Simulation summary

Crystal & Space group & Case & Functional & Remark & Result & lab value \\
\hline
In₅P₃S₃ & Pm & - & hybrid DFT (HSE06) & - & calculated width of the largest electronic gap close to EF 1.719 eV; calculated energy of the lowest unoccupied state relative to the highest occupied state 1.719 eV & - \\
Sn2GeSi5 & P3m1 & - & HISS & - & calculated width of the largest electronic gap close to EF 0.433 eV; calculated energy of the lowest unoccupied state relative to the highest occupied state 0.433 eV & - \\
InGaSe3 & Cc & neutral Se vacancy (next to 1 Ga and 1 In), 30-atom cell & AK13 & - & calculated width of the largest electronic gap close to EF 1.823 eV; calculated energy of the lowest unoccupied state relative to the highest occupied state 1.823 eV & - \\
IrSF & R3m & - & DD-r²SCANH & - & calculated width of the largest electronic gap close to EF 2.363 eV; calculated energy of the lowest unoccupied state relative to the highest occupied state 2.363 eV & - \\
MnPt3O8 & - & neutral Pt vacancy in a sheet, 36-atom cell & HISS & not the ground state; doubtful: the run may have ended in a false, metastable or unconverged electronic or spin state & calculated width of the largest electronic gap close to EF 1.822 eV; calculated energy of the lowest unoccupied state relative to the highest occupied state 1.822 eV; net spin magnetic moment per cell 5 μ_B & - \\
Ba2LaRuO6 & R-3 & - & hybrid DFT (HSE06) & not the ground state & calculated width of the largest electronic gap close to EF 2.230 eV; calculated energy of the lowest unoccupied state relative to the highest occupied state 2.230 eV; largest atomic spin magnetic moment 1.884 μ_B & Ba2LaRuO6 (P-1): ordered moment 1.96 μB (powder, for Ru, neutron diffraction) \\
tetragonal palladium sulfide & - & - & hybrid DFT (HSE06) & - & calculated width of the largest electronic gap close to EF 0.856 eV; calculated energy of the lowest unoccupied state relative to the highest occupied state 0.856 eV & band gap 1.6 eV (approximate, n-type) \\
MoSSe & P3m1 & substitutional chromium impurity at the molybdenum site (Cr_Mo) (next to 3 S and 3 Se), on 1 of 12 sublattice sites & r²SCAN+D3(BJ) & - & calculated width of the largest electronic gap close to EF 0.550 eV; calculated energy of the lowest unoccupied state relative to the highest occupied state 0.550 eV & MoSSe (Janus 1H monolayer, P3m1): optical gap 1.75 eV (monolayer, 77 K, photoluminescence) \\
Ba₃Mg₂As₄ & C2/m & - & hybrid DFT (HSE06) & - & calculated width of the largest electronic gap close to EF 0.202 eV; calculated energy of the lowest unoccupied state relative to the highest occupied state 0.202 eV & - \\
CaCrF₅ & C2/c & substitutional bromine impurity at the fluorine site (Br_F) (site 2 of 3), on 1 of 20 sublattice sites & DFT (r2SCAN) & - & calculated width of the largest electronic gap close to EF 2.328 eV; calculated energy of the lowest unoccupied state relative to the highest occupied state 2.328 eV & - \\
NbTeBr3 & P2/c & neutral Cu interstitial, 40-atom cell & DD-r²SCANH & doubtful & calculated width of the largest electronic gap close to EF 1.278 eV; calculated energy of the lowest unoccupied state relative to the highest occupied state 1.278 eV & - \\
SnPtS₃Se & Cm & substitutional antimony impurity at the selenium site (Sb_Se) (next to 3 Sn), on 1 of 6 sublattice sites & DFT (LDA) & - & calculated width of the largest electronic gap close to EF 0.328 eV; calculated energy of the lowest unoccupied state relative to the highest occupied state 0.000 eV & - \\
Ag₂ZnSiO₄ & Pc & - & hybrid DFT (HSE06) & - & calculated width of the largest electronic gap close to EF 2.237 eV; calculated energy of the lowest unoccupied state relative to the highest occupied state 2.237 eV & - \\
KZn₄P₃ & R3̄m & substitutional selenium impurity at the phosphorus site (Se_P) (6-fold site), on 1 of 12 sublattice sites & DFT (r2SCAN) & - & calculated width of the largest electronic gap close to EF 0.566 eV; calculated energy of the lowest unoccupied state relative to the highest occupied state 0.000 eV & - \\
SnTeS₄ & - & substitutional tantalum impurity at the tin site (Ta_Sn) in a sheet, on 1 of 12 sublattice sites & HISS & doubtful & calculated width of the largest electronic gap close to EF 0.944 eV & - \\
monoclinic yttrium niobate & - & substitutional indium impurity at the niobium site (In_Nb), on 1 of 4 sublattice sites & DFT (r2SCAN) & - & calculated width of the largest electronic gap close to EF 3.393 eV; calculated energy of the lowest unoccupied state relative to the highest occupied state 0.568 eV & undoped YNbO4 (monoclinic fergusonite, C2/c): band gap 4.56 eV (powder, 300 K, diffuse reflectance) \\
bismuth orthosilicate (Bi₄Si₃O₁₂) & I4̄3d & substitutional tellurium impurity at the silicon site (Te_Si), on 1 of 6 sublattice sites & hybrid DFT (HSE06) & - & calculated width of the largest electronic gap close to EF 3.761 eV; calculated energy of the lowest unoccupied state relative to the highest occupied state 3.761 eV & undoped Bi4Si3O12 (I-43d): optical gap 4.35 eV (single crystal, transmission cut-off wavelength) \\
Li₃YAs₂ & C2/m & substitutional antimony impurity at the arsenic site (Sb_As), on 1 of 8 sublattice sites & DFT (r2SCAN) & - & calculated width of the largest electronic gap close to EF 0.394 eV; calculated energy of the lowest unoccupied state relative to the highest occupied state 0.394 eV & - \\
antifluorite magnesium silicide & - & substitutional zirconium impurity at the magnesium site (Zr_Mg), doped with 6.25% zirconium & r²SCAN+D3(BJ) & doubtful: the moment doesn't fit the electron count, so bands are partly filled on this k-mesh & calculated width of the largest electronic gap close to EF 0.399 eV; calculated energy of the lowest unoccupied state relative to the highest occupied state 0.000 eV & undoped Mg2Si (antifluorite, Fm-3m): band gap 0.77 eV (0 K) \\
BaThP₂O₈ & C2/c & substitutional tin impurity at the phosphorus site (Sn_P), on 1 of 8 sublattice sites & hybrid DFT (HSE06) & - & calculated width of the largest electronic gap close to EF 3.653 eV; calculated energy of the lowest unoccupied state relative to the highest occupied state 2.364 eV; net spin magnetic moment per cell 1 μ_B; largest atomic spin magnetic moment 0.827 μ_B & - \\
MgAg₂SnSe₄ & I4̄2m & substitutional arsenic impurity at the selenium site (As_Se), doped with 5% arsenic & hybrid DFT (HSE06) & doubtful: the step to a band edge, which was taken from another method's bands, may not hold here & calculated width of the largest electronic gap close to EF 0.987 eV; calculated energy of the lowest unoccupied state relative to the highest occupied state 0.987 eV & - \\
wolframite-type manganese tungstate & - & - & HSEsol & - & calculated width of the largest electronic gap close to EF 2.563 eV; calculated energy of the lowest unoccupied state relative to the highest occupied state 2.563 eV; largest atomic spin magnetic moment 4.547 μ_B & ordered moment 4.42 μB (for Mn) \\
Mg2CuAlSe4 & I-42m & Zn substituting for Mg, 1 in 8 & hybrid DFT (HSE06) & - & calculated width of the largest electronic gap close to EF 2.670 eV; calculated energy of the lowest unoccupied state relative to the highest occupied state 2.670 eV & - \\
Rb₂NaMnO₄ & P2₁/m & substitutional ruthenium impurity at the manganese site (Ru_Mn), on 1 of 4 sublattice sites & DFT-PBEsol & doubtful & calculated width of the largest electronic gap close to EF 0.433 eV & - \\
Ga₃Al₂P₃Sb₂ & Cm & - & DD-RSH-CAM & - & calculated width of the largest electronic gap close to EF 0.941 eV; calculated energy of the lowest unoccupied state relative to the highest occupied state 0.941 eV & - \\
Sc₄In₂Al₂ON₇ & Cm & pair in the middle configuration & hybrid DFT (HSE06) & - & calculated width of the largest electronic gap close to EF 1.918 eV; calculated energy of the lowest unoccupied state relative to the highest occupied state 0.000 eV & - \\
Na₃InCl₆ & R3̄ & - & hybrid DFT (HSE06) & - & calculated width of the largest electronic gap close to EF 5.140 eV; calculated energy of the lowest unoccupied state relative to the highest occupied state 5.140 eV & - \\
Mg₄STe₃ & Pmn2₁ & - & r²SCAN+D4 & - & calculated width of the largest electronic gap close to EF 3.128 eV; calculated energy of the lowest unoccupied state relative to the highest occupied state 3.128 eV & - \\
MgZnS₂ & I4̄2d & - & DFT (r2SCAN) & - & calculated width of the largest electronic gap close to EF 3.393 eV; calculated energy of the lowest unoccupied state relative to the highest occupied state 3.393 eV & - \\
Pb₄Sn₃S₂Te₅ & P1 & substitutional aluminum impurity at the tin site (Al_Sn) (next to 3 S and 3 Te), on 1 of 6 sublattice sites & DFT (r2SCAN) & - & calculated width of the largest electronic gap close to EF 0.554 eV; calculated energy of the lowest unoccupied state relative to the highest occupied state 0.000 eV & - \\
KC₂N₂I & C2/m & - & hybrid DFT (HSE06) & - & calculated width of the largest electronic gap close to EF 5.723 eV; calculated energy of the lowest unoccupied state relative to the highest occupied state 5.723 eV & - \\
Y₃Sc₅N₈ & C2/m & substitutional arsenic impurity at the nitrogen site (As_N) (site 1 of 4), on 1 of 16 sublattice sites & HISS & - & calculated width of the largest electronic gap close to EF 1.128 eV; calculated energy of the lowest unoccupied state relative to the highest occupied state 1.128 eV & - \\